Computed values

MnRh (space group Pm-3m), double counting: fixed, kelvin: 600 by r2SCAN+DMFT at 600 K with a fixed double counting, paramagnetic -> gap in the paramagnetic DMFT spectral function 0.0 eV, largest persistent on-site moment along one axis in the paramagnetic DMFT solution 3.78 Bohr magnetons, largest DMFT instantaneous on-site magnetic moment (z component) 3.92 Bohr magnetons
gamma′-Ni$_3$Al (space group Pm$\bar{3}$m), double counting: fixed, kelvin: 600 by r2SCAN+DMFT at 600 K with a fixed double counting, paramagnetic -> gap in the paramagnetic DMFT spectral function 0.0 eV; vs observed: Ni3Al (Cu3Au type, Pm-3m): band gap = 0 eV (a metal, no gap)
BiIrO$_4$ (space group P2$_1$/c), double counting: following, kelvin: 600 by r2SCAN+DMFT at 600 K, paramagnetic -> gap in the paramagnetic DMFT spectral function 0.0 eV, mass enhancement m*/m from DFT+DMFT 1.35
Mn$_4$Ta$_2$O$_9$ (space group P$\bar{3}$c1), double counting: following, kelvin: 600 by PBEsol+DMFT at 600 K, paramagnetic -> gap in the paramagnetic DMFT spectral function 3.3 eV, largest persistent on-site moment along one axis in the paramagnetic DMFT solution 4.84 Bohr magnetons, largest DMFT instantaneous on-site magnetic moment (z component) 4.85 Bohr magnetons; vs observed: Mn4Ta2O9 (P-3c1): band gap = 3.5 eV (powder, UV-vis diffuse reflectance)
Fe$_4$Al$_3$Si (space group P4/mmm), double counting: fixed, kelvin: 600 by r2SCAN+DMFT at 600 K with a fixed double counting, paramagnetic -> gap in the paramagnetic DMFT spectral function 0.0 eV, largest DMFT instantaneous on-site magnetic moment (z component) 1.96 Bohr magnetons
Fe$_5$Ga$_3$Si$_2$ (space group Cmcm), double counting: fixed, kelvin: 600 by r2SCAN+DMFT at 600 K with a fixed double counting, paramagnetic -> gap in the paramagnetic DMFT spectral function 0.0 eV
Co$_7$Ni$_3$ (space group Amm2), double counting: fixed, kelvin: 600 by r2SCAN+DMFT at 600 K with a fixed double counting, paramagnetic -> gap in the paramagnetic DMFT spectral function 0.0 eV
Mn$_5$B$_3$ (space group I4/mcm), double counting: fixed, kelvin: 300 by r2SCAN+DMFT at 300 K with a fixed double counting, paramagnetic -> gap in the paramagnetic DMFT spectral function 0.0 eV, largest persistent on-site moment along one axis in the paramagnetic DMFT solution 0.69 Bohr magnetons, largest DMFT instantaneous on-site magnetic moment (z component) 2.11 Bohr magnetons
HfFeGe (space group P$\bar{6}$2m), double counting: fixed, kelvin: 600 by r2SCAN+DMFT at 600 K with a fixed double counting, paramagnetic -> gap in the paramagnetic DMFT spectral function 0.0 eV
Fe$_5$Al (space group C2/m), double counting: fixed, kelvin: 600 by r2SCAN+DMFT at 600 K with a fixed double counting, paramagnetic -> gap in the paramagnetic DMFT spectral function 0.0 eV, largest persistent on-site moment along one axis in the paramagnetic DMFT solution 2.00 Bohr magnetons, largest DMFT instantaneous on-site magnetic moment (z component) 2.43 Bohr magnetons
hcp Ni, double counting: fixed, kelvin: 600 by r2SCAN+DMFT at 600 K with a fixed double counting, paramagnetic -> gap in the paramagnetic DMFT spectral function 0.0 eV, largest persistent on-site moment along one axis in the paramagnetic DMFT solution 0.29 Bohr magnetons; vs observed: Ni (phase not stated): band gap = 0 eV (a metal, no gap)
Mn2FeRh (space group F-43m), double counting: fixed, kelvin: 600 by r2SCAN+DMFT at 600 K with a fixed double counting, paramagnetic -> gap in the paramagnetic DMFT spectral function 0.0 eV, largest persistent on-site moment along one axis in the paramagnetic DMFT solution 3.45 Bohr magnetons, largest DMFT instantaneous on-site magnetic moment (z component) 3.64 Bohr magnetons